Within DFT-PBE, La3Sn (space group Pm-3m) is found to have a V/N of 32.1 Å³ per atom. Experimentally, it has a volume of 33.65 Å³/atom (diffraction).
the Pt/Pd(111) surface strained by +1% was studied in RPBE, where its center of the d band equals -1.98 eV and its minimum exchange energy with the second layer equals -0.05 eV.
Ra2ZnMoO6 (space group Fm-3m) was studied in DFT-HSE06, where its calculated band-gap energy equals 3.57 eV.
Within DFT-HSE06, K3BO3 (space group P21/c) is found to have a calculated band-gap energy of 4.83 eV.
The H interstitial in LaIr4B4 (space group P42/n) was studied in DFT-r2SCAN, where its E_bind (single H interstitial) equals -0.76 eV, its effective volume of one added hydrogen atom equals 3.1 Å³ and its change in total cell magnetisation on addition of one hydrogen atom equals 0.00 μ_B.
Within DFT-r2SCAN, TlTeF5 (space group P21/m) is found to have a ΔHf of -2.22 eV/atom.
La2C2Te (space group Cmcm) was studied in r2SCAN+rVV10, where its ρ equals 6.06 g/cm³, its formation energy with respect to competing phases equals 5 meV atom⁻¹, its atomization energy per atom equals 6.28 eV/atom and its density of states at the Fermi level equals 0.38 per eV per atom.
Within DFT-r2SCAN, CuMgO2 (space group C2/m) is found to have a ρ of 5.10 g/cm³ and an atomization energy per atom of 4.64 eV/atom.
The (103) surface plane of CaCo2Si2 (space group I4/mmm) (without spin polarization) was studied in DFT-r2SCAN, where its E_surf equals 1.60 J/m².
Mg2Pt2BiSb (space group I-42d) was studied in DFT-r2SCAN, where its magnetization M equals 0.00 μB/atom.
The (0001) surface of BaNi12Be6 (space group R-3m) (no spin) was studied in DFT-r2SCAN, where its E_surf equals 2.11 J/m².
Within DFT-r2SCAN, ThCoP (space group I41md) is found to have a calculated band-gap energy of 0.00 eV.
beta-ZrSi was studied in DFT-r2SCAN, where its ρ equals 5.62 g/cm³, its formation energy with respect to competing phases equals -103 meV atom⁻¹, its atomization energy per atom equals 6.15 eV/atom and its density of states at the Fermi level equals 0.24 per eV per atom. Experiment gives ZrSi (phase not stated) a density of 5.65 g/cm³ (X-ray density).
Within DFT-r2SCAN, CaNdNi2 (space group Pmma) is found to have a ρ of 5.82 g/cm³, a formation energy with respect to competing phases of 46 meV atom⁻¹ and a density of states at the Fermi level of 0.81 per eV per atom.
Within r2SCAN+rVV10, the (0001) surface plane of LaPdSb (space group P63mc) is found to have an E_surf of 1.38 J/m².
Na2BaV4N8 (space group I4/mmm) was studied in DFT-r2SCAN, where its ΔHf equals -1.01 eV/atom.